Calculated properties

FeErO₃ orthoferrite was studied in PBEsol (remark: 4f moments left out), where its local spin moment on Fe equals 3.42 Bohr magnetons. In the lab, it shows an ordered moment of 4.6 μB (orthorhombic perovskite, for Fe, neutron diffraction).
cubic SiI₄ (Pa3̄) was studied in HSEsol, where its V/N equals 44.0 Å3/atom. Measurements on it find a volume of 42.98 Å³/atom (diffraction).
cochromite (Cr₂CoO₄) was studied in r2SCANh, where its ΔE_f equals -2.28 eV atom⁻¹. In experiments on it, the formation enthalpy is -1430 kJ/mol, or -2.12 eV/atom (298 K, thermochemical tables).
calcite (CaCO₃) was studied in r2SCAN+rVV10, where its total (electronic + ionic) dielectric constant equals 8.9. Experimentally, it has a static permittivity of 8 (calcite, 300 K).
Within RPBE, vacancy-ordered double perovskite Rb₂TeBr₆ (Fm3̄m) is found to have a calculated band gap of 2.32 eV. As measured, Rb2TeBr6 (Fm-3m) has a band gap of 2.19 eV (experimental optical value tabulated in a review).
ZrI3 (Pmmn) was studied in HSE06, where its unit cell dimension a equals 6.705 Å, its unit cell dimension b equals 13.815 Å and its c equals 8.024 Å. When it is measured, a = 6.679, b = 12.594, c = 7.292 Å (293 K, diffraction, on the paper's own axes).
Within PET-OMATPES (a learned potential that was trained on r2SCAN), at its own relaxed structure and not DFT's, jacobsite (Fe₂MnO₄) is found to have a V/N of 10.7 Å3/atom. As measured, it has a volume of 10.96 Å³/atom (diffraction).
olivine NiLiPO₄ was studied in optB86b-vdW (remark: in its own antiferromagnetic order), where its net magnetization equals 0.00 μB per atom.
Within revPBE+D3, InZr₂C MAX phase is found to have a shear modulus (isotropic average) of 92.8 GPa, a Young's modulus of a randomly oriented polycrystal of 225 GPa, a ν_iso of 0.214, an elastic constant C11 of 269 GPa, an elastic constant C12 of 66.7 GPa and an elastic constant C13 of 66.5 GPa.
Within r2SCAN-L, orthorhombic PdSe₂ is found to have a V/N of 23.4 Å3/atom. As measured, it has a volume of 21.20 Å³/atom (diffraction).
Within PBE0, CuSO4·5H2O (P-1) is found to have a ΔE_f of -1.12 eV atom⁻¹. Measurements on it find a formation enthalpy of -1.1251 eV/atom (chalcanthite, 298 K).
Within PET-OMat (a learned potential that was trained on PBE), at its own relaxed structure and not DFT's, LiBO2 (P21/c) is found to have a V/N of 9.8 Å3/atom. When it is measured, the volume is 9.26 Å³/atom (diffraction).
zinc-blende CdSe (F-43m) was studied in RPBE, where its unit cell dimension a equals 6.285 Å. When it is measured, a = 6.05 Å (cubic, 300 K).
monoclinic AlCl₃ (C2/m) was studied in MS2, where its calculated direct band gap equals 6.17 eV.
Within PBEsol, Th3P4-type La₃S₄ is found to have an elastic constant C33 of 138 GPa, an elastic constant C44 of 36.5 GPa and an elastic constant C66 of 36.5 GPa.
Within vdW-DF3-opt2, monoclinic Re₄Si₇ (Cm) is found to have a unit cell dimension a of 23.218 Å, a unit cell dimension b of 3.152 Å, a c of 8.318 Å and a lattice angle β of 92.83 degrees.
Within r2SCAN+D3, double perovskite EuBa₂SbO₆ is found to have a local spin moment on Eu of 5.89 Bohr magnetons.
rhombohedral CrBr₃ was studied in r2SCAN+D4, where its net magnetization equals 0.75 μB per atom. Experiment gives CrBr3 (R-3) a saturation moment per atom of 0.75 μB (extrapolated to 0 K).
L12 Al₃Sc was studied in LDA, where its V/N equals 16.4 Å3/atom.
scheelite-type MoSrO₄ (I4₁/a) was studied in LAK, where its ΔE_f equals -2.86 eV atom⁻¹. Measurements on it find a formation enthalpy of -370 kcal/mol (298 K).
Within PBE0, hexagonal Sc₅Ge₃ (P6₃/mcm) is found to have a V/N of 20.0 Å3/atom.
antifluorite Li2Se (Fm-3m) was studied in HSEsol, where its V/N equals 17.4 Å3/atom. As measured, Li2Se (Fm-3m) has a volume of 18.05 Å³/atom (diffraction).
monoclinic MnB₄ (P2₁/c) was studied in vdW-DF2, where its net magnetization equals 0.00 μB per atom.
orthorhombic BaNaP₃O₉ (P2₁2₁2₁) was studied in rVV10, where its V/N equals 14.1 Å3/atom. In experiments on it, the volume is 14.02 Å³/atom (diffraction).
Within rVV10, layered perovskite Ti₂La₂O₇ (P2₁) is found to have a V/N of 13.1 Å3/atom. Experiment gives it a volume of 12.65 Å³/atom (diffraction).
Within r2SCAN, orthorhombic VPbO₃Cl (Pnma) is found to have an E_coh of 4.97 eV atom⁻¹.
Within r2SCAN0, monoclinic Cu₂O₅S (C2/m) is found to have a V/N of 11.8 Å3/atom. When it is measured, the volume is 11.94 Å³/atom (diffraction).
Within PBE, orthorhombic ZnGdCsTe₃ (Cmcm) is found to have a local spin moment on Gd of 6.90 Bohr magnetons.
Within BLYP, pyrope garnet Al₂Mg₃Si₃O₁₂ is found to have a bulk elastic modulus of 143 GPa. Measurements on Al2Mg3Si3O12 (Ia-3d) find a bulk modulus of 171 GPa (pyrope, 300 K, synthetic sample, K' refined).
Within r2SCAN, AgTe (Pnma) is found to have a unit cell dimension a of 20.045 Å and a unit cell dimension b of 8.989 Å. As measured, AgTe (Pnma) has a = 20.1, b = 8.882, c = 4.614 Å (diffraction, on the paper's own axes).
tetragonal Ta₂NiO₆ (P4₂/mnm) was studied in B3LYP, where its local spin moment on Ni equals 1.70 Bohr magnetons. When it is measured, the ordered moment is 1.6 μB (for Ni, 1.5 K, neutron powder diffraction).
Within r2SCAN+D4, cubic diamond (C) is found to have a bulk elastic modulus of 455 GPa. Measurements on it find a bulk modulus of 443 GPa (diamond, 298 K).